Calculated properties

PBE gives nitrogen incorporated on the oxygen sublattice (2-fold site) in Al2H3P3O9 (P6_3/m) (sublattice concentration 1/18) a lattice constant a of 8.068 Å, a lattice parameter c of 7.199 Å, an average distance from the dopant site to its nearest neighbor of 1.611 Å and a relative change in volume per atom of 0.386 %.
PBEsol predicts that S substituting for As (6-fold site) in Ga6PAs3Sb2 (Cm) (16.7% S) has a lattice constant a of 5.522 Å, a unit-cell parameter b of 5.385 Å, a lattice parameter c of 16.34 Å, a doped-site bond distance d_avg, averaged over the 6 nearest neighbours of 2.669 Å and a relative change in volume per atom of -0.058 %.
PBE+D3(BJ) gives NbWS2Se2 (P-6m2) a lattice constant a of 3.276 Å and a lattice parameter c of 12.41 Å.
PBE+D3(BJ) gives titanium incorporated on the zirconium sublattice in zirconium(III) bromide (P6_3/mcm) (sublattice concentration 1/6) a lattice constant a of 6.707 Å, a lattice parameter c of 6.162 Å, a doped-site bond distance d_avg, averaged over the 6 nearest neighbours of 2.620 Å and a relative change in volume per atom of -0.952 %.
When RuB2 (Pmmn) is measured, a = 4.645, b = 2.865, c = 4.046 Å (orthorhombic layered, puckered boron honeycomb, powder x-ray diffraction, on the paper's own axes). PBEsol predicts that orthorhombic ruthenium diboride has a lattice constant a of 2.849 Å, a unit-cell parameter b of 4.626 Å and a lattice parameter c of 4.024 Å.
PBE+D3(BJ) predicts that Mo3S5Se (Cm) has a lattice constant a of 12.24 Å, a unit-cell parameter b of 3.173 Å, a lattice parameter c of 9.510 Å and a β (conventional cell) of 121.0 deg.
PBEsol gives bismuth incorporated on the hafnium sublattice (6-fold site) in Hf2Zr2N3 (R3m) (sublattice concentration 1/8) a lattice constant a of 3.230 Å, a lattice parameter c of 31.64 Å, a doped-site bond distance d_avg, averaged over the 6 nearest neighbours of 2.487 Å and a relative change in volume per atom of 3.018 %.
PBEsol predicts that HfZrCN (R3m) has a lattice constant a of 3.239 Å and a lattice parameter c of 15.90 Å.
PBE+D3(BJ) predicts that Sc substituting for Ti (next to 6 Se) in Ti2SSe3 (P3m1) (1 in 8) has a lattice constant a of 3.460 Å, a lattice parameter c of 11.95 Å, a doped-site bond distance d_avg, averaged over the 6 nearest neighbours of 2.640 Å and a relative change in volume per atom of 1.181 %.
Experimentally, CoFe (Pm-3m) has a = 2.86 Å (wairauite) and a density of 8.2 g/cm³ (wairauite). PBEsol gives CoFe (Pm-3m) (remark: doubtful) a lattice constant a of 2.733 Å, a mass density of 9.333 g cm⁻³, an average nearest-neighbor distance ⟨d_NN⟩ of 2.367 Å and a shortest interatomic distance of 2.367 Å.
PBEsol predicts that Sn substituting for Al in wurtzite AlN (P63mc) (1 in 18) has a lattice constant a of 3.137 Å, a lattice parameter c of 5.061 Å, a doped-site bond distance d_avg, averaged over the 4 nearest neighbours of 2.153 Å and a relative change in volume per atom of 3.091 %.
PBE gives silver incorporated on the germanium sublattice (next to 3 Se and 3 Te) in Ge3SSeTe (Cm) (1-in-12 doping, with -1.5% equibiaxial strain parallel to (11-20)) a lattice constant a of 6.841 Å, a unit-cell parameter b of 4.003 Å, a lattice parameter c of 10.26 Å, a doped-site bond distance d_avg, averaged over the 6 nearest neighbours of 2.913 Å and a relative change in volume per atom of -0.725 %.
r2SCAN predicts that In substituting for Cd (next to 3 S and 1 Se) in Cd2HgS2Se (P3m1) (1 in 8) has a lattice constant a of 4.250 Å, a lattice parameter c of 10.43 Å, a doped-site bond distance d_avg, averaged over the 4 nearest neighbours of 2.575 Å and a relative change in volume per atom of 1.317 %.
PBE predicts that potassium incorporated on the strontium sublattice in strontium hafnium oxide (Imma) (sublattice concentration 1/6) has a lattice constant a of 5.841 Å, a unit-cell parameter b of 8.218 Å, a lattice parameter c of 5.839 Å, a doped-site bond distance d_avg, averaged over the 5 nearest neighbours of 2.853 Å and a relative change in volume per atom of 0.813 %.
PBEsol gives GaIn3O6 (R3) a lattice constant a of 5.392 Å, a lattice parameter c of 14.23 Å, a mass density of 7.092 g cm⁻³, an average nearest-neighbor distance ⟨d_NN⟩ of 2.050 Å and an avg. distance from In to its 6 NNs of 2.193 Å.
PBEsol predicts that arsenic incorporated on the carbon sublattice (next to 2 Si and 2 Sn) in SnSi3C4 (Amm2) (sublattice concentration 1/16) has a lattice constant a of 3.230 Å, a unit-cell parameter b of 6.531 Å, a lattice parameter c of 9.218 Å, a doped-site bond distance d_avg, averaged over the 4 nearest neighbours of 2.310 Å and a relative change in volume per atom of 4.364 %.
PBE predicts that Au9HgSn2 (C2) has a lattice constant a of 9.147 Å, a unit-cell parameter b of 5.267 Å, a lattice parameter c of 10.05 Å, a mass density of 15.81 g cm⁻³, an average nearest-neighbor distance ⟨d_NN⟩ of 2.915 Å and a β (conventional cell) of 106.5 deg.
In the lab, Si (Ia-3) shows a = 6.636 Å (powder). PBE predicts that BC8 elemental silicon has a lattice constant a of 6.656 Å.
PBEsol gives Ta2NbC3 (I4/mmm) a lattice constant a of 3.142 Å and a lattice parameter c of 13.35 Å.
PBEsol gives Sn substituting for In (site 2 of 3) in In3Ga4P7 (P1) (1 in 6) a lattice constant a of 3.987 Å, a unit-cell parameter b of 6.928 Å, a lattice parameter c of 11.95 Å, a doped-site bond distance d_avg, averaged over the 4 nearest neighbours of 2.553 Å and a relative change in volume per atom of 0.937 %.
When Pt5Ga3 (Cmmm) is measured, a = 7.44, b = 8.031, c = 3.948 Å (diffraction, on the paper's own axes). r2SCAN predicts that Pt5Ga3 (Cmmm) has a lattice constant a of 7.499 Å, a unit-cell parameter b of 8.019 Å and a lattice parameter c of 3.964 Å.
PBE predicts that barium aluminum niobate (P4/mmm) has a lattice constant a of 4.042 Å and a lattice parameter c of 8.093 Å.
PBEsol predicts that aluminum incorporated on the germanium sublattice (site 6 of 8) in SiGe2N4 (P1) (sublattice concentration 1/8) has a lattice constant a of 5.854 Å, a unit-cell parameter b of 8.094 Å, a lattice parameter c of 8.128 Å, a doped-site bond distance d_avg, averaged over the 4 nearest neighbours of 1.855 Å and a relative change in volume per atom of 0.265 %.
PBE gives germanium incorporated on the aluminum sublattice in Co2FeAl (P4/mmm) (12.5% Ge doping) a lattice constant a of 2.869 Å, a lattice parameter c of 5.665 Å, a doped-site bond distance d_avg, averaged over the 8 nearest neighbours of 2.486 Å and a relative change in volume per atom of 0.216 %.
PBE+D3(BJ) predicts that bismuth incorporated on the tellurium sublattice (3-fold site) in rhombohedral diantimony tritelluride (R-3m) (8.33% Bi doping, +3% biaxial strain in the (0001) plane) has a lattice constant a of 4.402 Å, a lattice parameter c of 28.81 Å, a doped-site bond distance d_avg, averaged over the 3 nearest neighbours of 3.096 Å and a relative change in volume per atom of -0.305 %.
PBE gives In3GaPSb3 (Pmm2) a lattice constant a of 4.488 Å, a unit-cell parameter b of 4.519 Å and a lattice parameter c of 12.71 Å.
PBE gives Cu substituting for Cr in NbCrN (P4/nmm) (under -1.2% of biaxial strain in the (001) plane, 25% Cu) a lattice constant a of 2.986 Å, a lattice parameter c of 7.498 Å, an average distance from the dopant site to its nearest neighbor of 2.220 Å and a relative change in volume per atom of 1.136 %.
PBE gives As substituting for Te (site 1 of 4) in Cd3HgTe4 (R3m) (1 in 16) a lattice constant a of 4.663 Å, a lattice parameter c of 45.89 Å, a doped-site bond distance d_avg, averaged over the 4 nearest neighbours of 2.636 Å and a relative change in volume per atom of -1.552 %.
r2SCAN gives Si3C (R-3m) a lattice constant a of 3.429 Å and a lattice parameter c of 34.92 Å.
In the lab, BaZrO3 (Pm-3m) shows a = 4.191 Å (cubic perovskite, 298 K, X-ray diffraction) and a density of 6.26 g/cm³ (cubic, theoretical density). PBE predicts that cubic barium zirconium oxide (Pm-3m) has a lattice constant a of 4.236 Å, a mass density of 6.042 g cm⁻³, an average nearest-neighbor distance ⟨d_NN⟩ of 2.293 Å and an avg. distance from Ba to its 12 NNs of 2.995 Å.
PBEsol gives In5P3As2 (Cm) a lattice constant a of 7.299 Å, a unit-cell parameter b of 4.215 Å and a lattice parameter c of 17.37 Å.
r2SCAN predicts that RuCuAl2 (P4/mmm) has a lattice constant a of 4.153 Å and a lattice parameter c of 3.021 Å.